{"formula": "TaNbAl₆", "sg": "Cmmm, #65", "case": "neutral Ta-on-Al antisite (site 2 of 3), periodic cell with 32 atoms", "xc": "GGA-PBEsol", "average DOS within approximately ±0.4 eV of the Fermi level [states/eV per atom]": 0.269}
{"formula": "α-Ga₂O₃(0001) slab", "case": "4.5 Å slab", "xc": "PET-MAD-S 1.6 (machine-learned potential)", "surface energy σ [J/m2]": 1.3}
{"formula": "Sc4Ir7Si6", "sg": "Im-3m", "xc": "GGA-PBEsol", "average DOS within approximately ±0.4 eV of the Fermi level [states/eV per atom]": 0.425}
{"formula": "Heusler LuCu₂In(110) slab", "sg": "Fm-3m, #225", "case": "4.6 Å slab", "xc": "PET-OMat-S (machine-learned potential)", "surface energy σ [J/m2]": 1.1}
{"formula": "Ni3RuSi8", "sg": "Pm-3m", "case": "neutral Ni vacancy, 24-atom cell", "xc": "GGA-PBEsol", "average DOS within approximately ±0.4 eV of the Fermi level [states/eV per atom]": 0.260}
{"formula": "TaWMoRu", "sg": "F-43m, #216", "case": "neutral Ru-on-Mo antisite, periodic cell with 32 atoms", "xc": "GGA-PBEsol", "average outward displacement of the defect's nearest neighbors [angstrom]": 0.050, "largest displacement magnitude among host-lattice atoms [angstrom]": 0.099}
{"formula": "IrRh₂Sn(100) slab", "sg": "I4/mmm, #139", "case": "4.0 Å slab", "xc": "GGA-PBE", "workfunction [eV]": 4.4}
{"formula": "NaGaH₄", "sg": "Cmcm, #63", "xc": "GGA-PBEsol", "lattice constant a [angstrom]": 6.902, "unit-cell edge length b [angstrom]": 6.271, "length of lattice vector c [angstrom]": 7.051, "measured": "a = 7.024, b = 6.458, c = 7.046 Å (diffraction, on the paper's own axes)"}
{"formula": "In₂AlGaS₃Se", "sg": "Pm, #6", "xc": "PBE+D3(BJ)", "m_e* [m0]": 0.38}
{"formula": "Al₂AsSb(100) slab", "sg": "P-4m2, #115", "case": "19.1 Å slab", "xc": "HSEsol", "calculated smallest valence-to-conduction band gap at the same k-point [eV]": 1.759}
{"formula": "ZrO2", "case": "(010) film, about 8 Å thick, with W for the outermost Zr", "xc": "r²SCAN", "calculated E_gap [eV]": 1.9}
{"formula": "KBiS2", "sg": "P4/mmm", "case": "(110) surface, 11.8 Å film", "xc": "HSE03", "remark": "doubtful: the step to a band edge, which was taken from another method's bands, may not hold here", "calculated E_gap [eV]": 0.4, "measured": "bulk KBiS2 (R-3m): band gap = 1.55 eV (powder, diffuse reflectance)"}
{"formula": "Sr₃CaHg₂Sn₂", "sg": "P-4m2, #115", "xc": "GGA-PBE", "bulk modulus K [GPa]": 32}
{"formula": "InGa₂Al₃Te₆", "case": "Zn substituting for Ga in a sheet, site fraction 1/6", "xc": "r²SCAN", "remark": "doubtful", "EA [eV]": 4.8}
{"formula": "ZrTiN2", "sg": "P4/mmm", "case": "neutral Ti vacancy, 32-atom cell, from the pure elements", "xc": "GGA-PBE", "defect formation enthalpy ΔH_f [eV]": 2.5}
{"formula": "Sc₂InAlGaN₅", "sg": "Cm, #8", "xc": "GGA-PBE", "harmonic average of the effective mass of holes over crystal directions [m0]": 0.496, "energy relative to the composition-weighted average of Sc₂InAl₂N₅ and Sc₂InGa₂N₅ in their Cm forms [meV atom⁻¹]": -1.718}
{"formula": "HfTiSi₄", "sg": "C2/m, #12", "xc": "GGA-PBEsol", "average DOS within approximately ±0.4 eV of the Fermi level [states/eV per atom]": 0.270}
{"formula": "Ca2PbSnO6", "sg": "C2/m", "xc": "DFT-LDA", "remark": "doubtful: it includes the strain energy of another functional's geometry", "E_form [eV per atom]": -2.3}
{"formula": "In₂SbAs", "sg": "I-42d, #122", "xc": "GGA-PBE", "volumetric mass density [g/cm3]": 6.845, "⟨d_NN⟩ [angstrom]": 2.914, "lattice constant a [angstrom]": 8.094, "length of lattice vector c [angstrom]": 6.315, "average bond length from Sb to its 6 closest atoms [angstrom]": 3.109, "average bond length from As to its 6 closest atoms [angstrom]": 2.957}
{"formula": "4H-BaSrMn₂O₆", "xc": "GGA-PBEsol", "remark": "not the ground state", "highest spin moment of any atom [Bohr magnetons]": 2.381}
{"formula": "3R-TaS₂", "sg": "R3m, #160", "xc": "DFT-LDA", "remark": "doubtful: it includes the strain energy of another functional's geometry", "E_form [eV per atom]": -1.2, "measured": "TaS2 (phase not stated): formation enthalpy = -354 kJ/mol (298.15 K)"}
{"formula": "L10 NiMn(110) slab", "sg": "P4/mmm, #123", "case": "8.2 Å slab", "xc": "GGA-PBE", "⟨d_NN⟩ [angstrom]": 2.476, "z_max − z_min of the slab's atomic positions [angstrom]": 6.262, "separation of the closest pair of atoms [angstrom]": 2.418}
{"formula": "Al₂TeSe", "case": "freestanding sheet", "xc": "r²SCAN", "lattice constant a [angstrom]": 3.928, "⟨d_NN⟩ [angstrom]": 2.553, "height difference Δz between the highest and lowest atoms [angstrom]": 4.968, "average bond length from Se to its 3 closest atoms [angstrom]": 2.503}
{"formula": "CuGaAsBr", "sg": "R3m", "case": "(11-20) surface, 8.1 Å film", "xc": "PBE+D4", "calculated smallest valence-to-conduction band gap at the same k-point [eV]": 1.312}
{"formula": "Bi₄SeS₅", "sg": "Pm, #6", "xc": "PBE+D3(BJ)", "average bond length from Se to its 3 closest atoms [angstrom]": 2.843, "average bond length from S to its 3 closest atoms [angstrom]": 2.826}
{"formula": "TaWMo₂Se₈", "sg": "Pmm2, #25", "case": "neutral Mo vacancy (site 1 of 2), periodic cell with 24 atoms", "xc": "PBE+D3(BJ)", "average DOS within approximately ±0.4 eV of the Fermi level [states/eV per atom]": 0.307}
{"formula": "AuCuSn₂(10-10) slab", "sg": "P-3m1, #164", "case": "3.7 Å slab", "xc": "WC", "surface energy σ [J/m2]": 0.8}
{"formula": "Zn₄TeS₃", "sg": "P-43m, #215", "xc": "PBE+U+D3(BJ)", "highest zone-center phonon frequency of the computed cell [cm-1]": 292.0, "energy relative to the composition-weighted average of ZnTe and ZnS in their F-43m forms [meV atom⁻¹]": 48.98}
{"formula": "CrB₂", "case": "slab model of the (11-20) surface, ca. 7 Å thick", "xc": "DFT-LDA", "remark": "doubtful", "workfunction [eV]": 5.8}
{"formula": "YScTaNbO₈", "sg": "P2, #3", "xc": "r²SCAN+D3(BJ)-ATM", "remark": "doubtful", "m_e* [m0]": 2.65}
{"formula": "ScInAl2N4", "sg": "P3m1", "xc": "GGA-PBEsol", "average volume per atom [Å^3/atom]": 13}
{"formula": "SnSTe", "sg": "P3m1", "case": "sheet, 2 layers", "xc": "r²SCAN+D3(BJ)", "workfunction [eV]": 5.7}